DFT results

With DFT (PBE), we obtain for ordered Ga0.5Al0.5N in P3m1 a calculated band gap of 2.60 eV.

Measurements on unstrained AsF5 (P63/mmc) find a volume of 15.42 Å³/atom (diffraction). With DFT-LDA, we obtain for AsF5 in I4/m ((001) in-plane biaxial strain of -0.5%) a volume of 11.4 Å³/atom.

With DFT (PBE), we obtain for ordered CsAuI1.5Cl1.5 in Fmm2 (uniaxial strain ∥ [001]: -3.6%, transverse dimensions constant) a mean distance to the nearest neighbour of 2.797 Å, a shortest distance from Au to its first shell of neighbours of 2.335 Å and a longest distance from Au to its first shell of neighbours of 2.700 Å.

Calculations on TaNb2P3 in I4/mmm (external pressure of 12 GPa) with DFT (PBEsol) yield a density of states within about 0.2 eV of the Fermi level of 0.684 states/eV per atom.

Calculations on ordered Hg0.625Zn0.375S0.125Se0.875 in R3m with PET-OMat-S (machine-learned potential) yield a shear modulus (Hill average) of 18.16 GPa, a Young's modulus (Hill average) of 48.21 GPa, an elastic constant C11 of 72.88 GPa, an elastic constant C12 of 32.09 GPa, an elastic constant C13 of 31.36 GPa and an elastic constant C33 of 85.23 GPa.

Calculations on cubic perovskite AgNbO3 (in the NaNbO3 lattice) with mBJ yield a hole mass (harmonic mean over directions) of 1.526 m_e.

Calculations on CuRu3 in R-3m with revPBE yield a density of states within about 0.2 eV of the Fermi level of 0.893 states/eV per atom.

Calculations on Li3Ag3SbAs in P3m1 with MACE-MPA-0 (machine-learned potential) yield an elastic constant C11 of 76.67 GPa, an elastic constant C12 of 49.55 GPa, an elastic constant C13 of 22.23 GPa, an elastic constant C33 of 83.98 GPa and an elastic constant C44 of 5.47 GPa.

With DFT (PBEsol), we obtain for LaLuB6C6 in R3m a volume of 9.6 Å³/atom.

With DFT (PBEsol), we obtain for InAlO3 in R32 ((11-20) in-plane biaxial strain of -0.8%) a volume of 10.5 Å³/atom.

With PET-MAD-S 1.6+D3(BJ) (machine-learned potential), we obtain for ordered Hg0.25Mg0.75S0.5Se0.5 in Pmm2 an energy of formation of -1.25 eV/atom.

Measurements on GaAlO3 (alloy, R-3c) find a band gap of 6.45 eV (film, XPS energy-loss onset). Calculations on GaAlO3 in R32 (+1.5% biaxial (0001) strain at constant perpendicular cell length) with DFT-LDA yield a calculated smallest direct gap of 3.892 eV.

Calculations on ScCu2InO4 in P-3m1 with DFT (PBEsol) (remark: doubtful) yield a hole mass (harmonic mean over directions) of 1.142 m_e.

With DFT (PBEsol), we obtain for ordered Zr0.25Hf0.75Si0.5Ge0.5 in Pmm2 a density of states within about 0.2 eV of the Fermi level of 0.421 states/eV per atom.

Calculations on Ce3Al in Pm-3m with DFT-LDA yield a density of states within about 0.2 eV of the Fermi level of 3.135 states/eV per atom and a mean Fermi velocity of 1.404 10⁵ m/s.

With LAK, we obtain for Hf3SnS3Se5 in P3m1 a calculated smallest direct gap of 1.534 eV.

Calculations on Fe2PtPd in Pmmm with DFT-LDA yield a density of states within about 0.2 eV of the Fermi level of 0.703 states/eV per atom, a mean Fermi velocity of 4.112 10⁵ m/s, a spin polarisation near the Fermi level of -30.14 % and a largest spin moment on one atom of 2.701 μB.

Calculations on ordered InGa0.5Al0.5O3 in R3 ((0001) in-plane biaxial strain of +3%) with r2SCAN+D4 yield a hole mass (harmonic mean over directions) of 1.780 m_e.

Calculations on TiGe in P63mc (in the SnGe lattice) with r2SCAN meta-GGA (remark: without LO-TO splitting) yield a top optical phonon of 218 cm-1.

With HSE06@PBE, we obtain for Na5Sb5P6H2 in Cm (+4.5% shear, axes [100] and [010]) a calculated band gap of 0.78 eV.

In experiments on unstrained Co (α, fcc, Fm-3m), the density is 8.7 g/cm³ (high-temperature phase). Calculations on Co in Fm-3m (-1.5% uniaxial strain along [110]) with DFT (PBEsol) yield a density of 9.498 g/cm³, a mean distance to the nearest neighbour of 2.411 Å, a shortest distance from Co to its first shell of neighbours of 2.411 Å, a longest distance from Co to its first shell of neighbours of 2.450 Å and a mean transverse strain of 0.399 %.

With DFT (PBE), we obtain for ordered AuGaSe0.5Te1.5 in Fmm2 (in the In2Ga2SeTe3 lattice) (remark: doubtful) a density of states within about 0.2 eV of the Fermi level of 0.099 states/eV per atom.

With DFT (PBEsol), we obtain for ordered Sn0.125Ge0.125Si0.75O2 in C2 a volume of 15.1 Å³/atom.

With DFT-LDA, we obtain for CdZnAsI in R3m ((0001) in-plane biaxial strain of -3%) a volume of 27.0 Å³/atom.